{"compound": "orthorhombic WVGe2", "space_group": "Pmm2", "method": "PBE", "enthalpy of formation [eV atom⁻¹]": 0.0}
{"compound": "hexagonal TaReSe4", "space_group": "P-6m2", "system": "under an applied pressure of 1 GPa", "method": "PBE", "average DOS within approximately ±0.2 eV of the Fermi level [states/eV per atom]": 0.785}
{"compound": "rhombohedral BaMgSe2", "space_group": "R-3m", "method": "PBEsol", "remark": "without LO-TO splitting", "highest phonon wavenumber at q = 0 (without LO–TO splitting) [1/cm]": 235}
{"compound": "monoclinic AgP2 (silver diphosphide)", "space_group": "P2_1/c", "system": "(001)-plane biaxial strain: +2%", "method": "PBEsol+D3", "directional harmonic mean hole mass ⟨1/mh*⟩⁻¹ [m₀]": 0.273}
{"compound": "Sr3Co2O5Cl2", "space_group": "I4/mmm", "system": "-2% biaxial strain in the (001) plane", "method": "PBEsol", "strain component in the direction normal to (001) [%]": 3.439}
{"compound": "orthorhombic AlGaS2Te", "space_group": "Imm2", "method": "PBEsol", "V/N [Å³/atom]": 25}
{"compound": "tetragonal ZnGeO2", "space_group": "P4mm", "system": "lattice parameters set to SnGeO2 values", "method": "PBEsol", "calculated electronic band gap [eV]": 1.2}
{"compound": "rhombohedral PbAl2ZrO6", "space_group": "R32", "method": "SCAN", "calculated electronic band gap [eV]": 2.5}
{"compound": "ReMoTe4", "system": "freestanding sheet", "method": "PBE", "lowest q = 0 optical phonon frequency ν_opt (minus sign if imaginary) [1/cm]": 85.61}
{"compound": "hexagonal TaNbC2", "space_group": "P-6m2", "method": "PBEsol", "enthalpy of formation [eV atom⁻¹]": -0.4}
{"compound": "LaS2", "space_group": "P4/nmm", "method": "PET-OMat-S (machine-learned potential)", "V/N [Å³/atom]": 23, "measured": "LaS2 (Pnma): volume 22.93 Å³/atom (diffraction)"}
{"compound": "orthorhombic K2NiGaAs2", "space_group": "Cmce", "method": "PBE", "V/N [Å³/atom]": 28}
{"compound": "Hf4ZrN5", "space_group": "R-3m", "system": "at 9 GPa", "method": "PBEsol", "lattice parameter a [Å]": 3.153, "lattice parameter c [Å]": 38.64, "density [g/cm³]": 13.11, "mean nearest-neighbour distance [Å]": 2.220, "shortest Zr–X distance (X in the first shell) [Å]": 2.265, "first-shell Zr bond distance (max.) [Å]": 2.265}
{"compound": "rhombohedral Fe3V2CrO8", "space_group": "R-3m", "method": "PBE+U", "maximum local spin moment [μ_B]": 3.710}
{"compound": "rhombohedral Hf4ZrCN4", "space_group": "R3m", "method": "PET-MAD-S 1.6 (machine-learned potential)", "enthalpy of formation [eV atom⁻¹]": -1.8}
{"compound": "Ga2PAs", "space_group": "Cm", "system": "+1.6% uniaxial strain along [001]", "method": "GFN1-xTB (tight binding)", "E_strain [meV atom⁻¹]": 1.457, "tension-positive uniaxial stress [GPa]": 1.269}
{"compound": "tetragonal Pb2ZrTiO6 (PZT 50/50)", "space_group": "I4mm", "system": "(001)-plane biaxial strain: -0.8%", "method": "PBEsol", "V/N [Å³/atom]": 13}
{"compound": "tetragonal YSc2N3", "space_group": "I4/mmm", "method": "PBE", "remark": "doubtful", "lowest q = 0 optical phonon frequency ν_opt (minus sign if imaginary) [1/cm]": 79.70}
{"compound": "Ge5Si3", "space_group": "Cm", "system": "+2% biaxial strain in the (001) plane", "method": "Tersoff (force field)", "E_strain [meV atom⁻¹]": 9.139, "half-trace of the in-plane stress tensor (compression negative) [GPa]": 3.299}
{"compound": "Mn3GaN", "space_group": "Pm-3m", "method": "PBE", "lowest q = 0 optical phonon frequency ν_opt (minus sign if imaginary) [1/cm]": 179.6}
{"compound": "rhombohedral Hf3ZrC4", "space_group": "R-3m", "system": "under uniaxial strain of -0.75% in the [0001] direction", "method": "PBEsol", "average DOS within approximately ±0.2 eV of the Fermi level [states/eV per atom]": 0.144}
{"compound": "orthorhombic Hf2Zr2NbC3N2", "space_group": "Imm2", "system": "(100)-plane biaxial strain: -4.5%", "method": "PBEsol", "average DOS within approximately ±0.2 eV of the Fermi level [states/eV per atom]": 0.244, "E_strain [meV atom⁻¹]": 97.09, "half-trace of the in-plane stress tensor (compression negative) [GPa]": -31.08}
{"compound": "Pr4FeHg", "space_group": "F-43m", "method": "PBE", "enthalpy of formation [eV atom⁻¹]": -0.1}
{"compound": "hexagonal AgGaO2 (silver gallium oxide)", "space_group": "P6_3/mmc", "system": "lattice parameters set to AgAlO2 values", "method": "PBE+D3", "calculated electronic band gap [eV]": 0.8, "measured": "unstrained AgGaO2 (β, cristobalite type): band gap 2.18 eV"}
{"compound": "MnBiSbTe4", "system": "sheet, +3.6% biaxial strain in its plane", "method": "HSE06", "calculated electronic band gap [eV]": 0.8}
{"compound": "rhombohedral CaPtZnGa", "space_group": "R3m", "method": "PBEsol", "enthalpy of formation [eV atom⁻¹]": -0.6}
{"compound": "tetragonal Ba2AlTaSe6", "space_group": "P4/mmm", "method": "PET-OMat-S (machine-learned potential)", "C44 [GPa]": 26.90}
{"compound": "trigonal In2S2Se", "space_group": "P-3m1", "method": "r2SCAN+D3(BJ)-ATM", "V/N [Å³/atom]": 27}
{"compound": "monoclinic FeCo2NiB4", "space_group": "Pm", "method": "PBEsol", "remark": "doubtful: the average over energy may be far from the value at the Fermi level itself, and can even change the other way", "average DOS within approximately ±0.2 eV of the Fermi level [states/eV per atom]": 0.219}
{"compound": "TaS2", "system": "sheet", "method": "PBEsol", "work function [eV]": 5.1}
{"compound": "rhombohedral Ge5Si3C2", "space_group": "R3m", "system": "+3% biaxial strain in (0001), no Poisson relaxation", "method": "PBEsol", "calculated electronic band gap [eV]": 0.0}
{"compound": "trigonal TiSSe", "space_group": "P3m1", "method": "LDA", "enthalpy of formation [eV atom⁻¹]": -1.4}